| Formula | Symmetry | Case | experiment | Theory | Remark | Result |
|---|---|---|---|---|---|---|
| A15 SnTa₃ | - | - | a = 5.28 Å (A15) | PBEsol | - | lattice parameter a 5.260 Å; crystal density 15.09 g/cm3; average nearest-neighbor distance 2.708 Å |
| Al₃Ga₂InP₆ | Cm, no. 8 | +0.8% [001] uniaxial strain | - | PBEsol+D3 | - | m_h* (harmonic average over directions) 0.281 m0 |
| GeSi₂N₄ | I4̄2d, no. 122 | - | - | PET-MAD-S 1.6 (machine-learned potential) | - | E_f -0.86 eV/atom |
| Fe6CoPt | P4/mmm | - | - | PBE | - | lattice parameter a 4.112 Å; unit-cell parameter c 5.829 Å; crystal density 9.928 g/cm3; average nearest-neighbor distance 2.499 Å; minimum distance from Co to its nearest neighbors 2.477 Å; distance from Co to its farthest first-shell neighbor 2.477 Å |
| InSe | I4/mcm, no. 140 | - | InSe (rhombohedral, R3m): formation enthalpy -118 kJ/mol (298 K) | r2SCAN | - | E_f -0.56 eV/atom |
| BiMn | P6₃/mmc, no. 194 | (0001) biaxial strain, ε = +1.2% | unstrained BiMn (NiAs type, P63/mmc): ordered moment 3.95 μB (for Mn, neutron diffraction) | AM05 | - | density of states N(E) averaged over approximately E_F ± 0.2 eV 0.484 states/eV per atom; average band velocity magnitude at E_F 5.297 10⁵ m/s; DOS spin polarization near E_F 3.42 %; max. atomic spin moment m_s 3.461 μ_B; average in-plane normal stress (+ tensile, − compressive) 1.384 GPa |
| SnMgO₂ | P4mm, no. 99 | - | - | PBEsol+D3 | - | volume per atom 16.5 Å³ per atom |
| LuY₃O₆ | R3, no. 146 | (0001) biaxial strain, ε = +3.6% | - | HSE06@PBE | - | computed E_gap 5.49 eV |
| CuTa | C2/m, no. 12 | - | - | MACE-MPA-0 (machine-learned potential) | - | volume per atom 15.3 Å³ per atom |
| ReNi₂FeO₆ | R3, no. 146 | - | - | PBE+U | - | volume per atom 10.6 Å³ per atom |
| Ga₃PSb₂ | I4̄m2, no. 119 | - | - | PBEsol | - | volume per atom 25.5 Å³ per atom |
| ordered BaZr₀.₅Hf₀.₅O₃ | P4/mmm, no. 123 | - | - | SevenNet-l3i5 (machine-learned potential) | - | volume per atom 15.1 Å³ per atom |
| HfZrCN | Cm | -1.6% uniaxial strain along [100] | - | PET-OMAD-S (machine-learned potential) | - | strain energy per atom 3.261 meV/atom; uniaxial stress (+ tensile, − compressive) -5.434 GPa |
| In3BP4 | P-43m | - | - | HSE06@PBE | - | computed E_gap 1.07 eV |
| SnGeS2 | Pmn21 | +5.4% shear strain between [001] and [100] | - | LDA | doubtful: the k-points may have missed a band edge, or a crossing of bands | CBM effective mass 0.24 m0 |
| CoMgTe₂ | P4̄m2, no. 115 | - | - | revPBE | not the ground state; doubtful | volume per atom 31.9 Å³ per atom |
| fluorite MgF₂ | Fm3̄m, no. 225 | - | MgF2 (rutile, P42/mnm): highest zone-centre phonon 511.2 cm⁻¹ (single crystal, 300 K, Raman spectroscopy) | PBE+D3 | without LO-TO splitting | maximum zone-center phonon frequency (no LO-TO splitting) 394 1/cm |
| NbWHf2O8 | Cm | on the lattice of NbWTi2O8 | - | PBEsol | - | computed E_gap 0.00 eV |
| ordered Hf₀.₅Zr₀.₅GeO₄ | Amm2, no. 38 | constrained to the HfZrTi₂O₈ lattice | - | LDA | - | m_h* (harmonic average over directions) 2.073 m0 |
| ThCN | C2/m | -1% biaxial strain in the (100) plane | - | r2SCAN | - | lattice parameter a 7.059 Å; lattice parameter b 3.932 Å; unit-cell parameter c 7.294 Å; crystal density 8.503 g/cm3; average nearest-neighbor distance 1.991 Å; minimum distance from C to its nearest neighbors 1.252 Å |
| LuAlO3 | Imma | +1.5% shear strain between [100] and [010] | - | r2SCAN | - | m_h* (harmonic average over directions) 1.104 m0; strain energy per atom 0.673 meV/atom; σ_shear 1.485 GPa |
| PbCl2-type BaF₂ | - | - | refractive index 1.518 (9-coordinated Ba, at 589 nm, mean over crystal directions if anisotropic); BaF2 (Fm-3m): electronic permittivity 2.18 | PBE | - | frequency of the lowest Γ-point optical mode (negative values denote imaginary frequencies) 35.14 1/cm; relative permittivity ε_r (electronic contribution, averaged over directions) 2.519; directionally averaged long-wavelength refractive index 1.587 |
| monoclinic HfO2 | P21/c | - | bulk modulus 195 GPa (X-ray diffraction under pressure) | PBE | - | K_0 204 GPa |
| AsGa₂AlN₄ | Pm, no. 6 | - | - | PBEsol | - | crystal density 5.232 g/cm3; average nearest-neighbor distance 1.907 Å; lattice parameter a 5.334 Å; lattice parameter b 3.129 Å; unit-cell parameter c 5.690 Å; conventional unit cell angle β 96.30 ° |
| YSc2GaN4 | R3m | - | - | r2SCAN | without LO-TO splitting | maximum zone-center phonon frequency (no LO-TO splitting) 649 1/cm |
| Mg₃GeO₄ | Cm, no. 8 | (010) biaxial strain, ε = -1.5% | - | rev-vdW-DF2 | - | distance from Ge to its farthest first-shell neighbor 1.902 Å; strain perpendicular to the (010) plane 0.782 % |
| FeScRbN₂ | P4̄m2, no. 115 | - | - | PBEsol | not the ground state | volume per atom 18.5 Å³ per atom |
| AgF₂H | R3̄m, no. 166 | - | - | revPBE+D3(BJ) | doubtful | m_h* (harmonic average over directions) 4.816 m0 |
| ordered In₀.₅Ga₀.₅S | P6₃mc, no. 186 | constrained to the InGaSe₂ lattice | - | PBE+D3(BJ) | - | frequency of the lowest Γ-point optical mode (negative values denote imaginary frequencies) 14.76 1/cm |
| Mn2OSe | R-3m | at 15 GPa | - | r2SCAN | - | density of states N(E) averaged over approximately E_F ± 0.2 eV 0.398 states/eV per atom; average band velocity magnitude at E_F 4.459 10⁵ m/s; DOS spin polarization near E_F 20.93 %; max. atomic spin moment m_s 3.911 μ_B |
| AlGaS₃ | Cm, no. 8 | - | - | PBE+D3(BJ) | - | computed E_gap 1.30 eV |
| Sn3GeO8 | P2 | +2% uniaxial strain along [010], other dimensions held | - | PBE | - | strain energy per atom 3.332 meV/atom; uniaxial stress (+ tensile, − compressive) 4.363 GPa |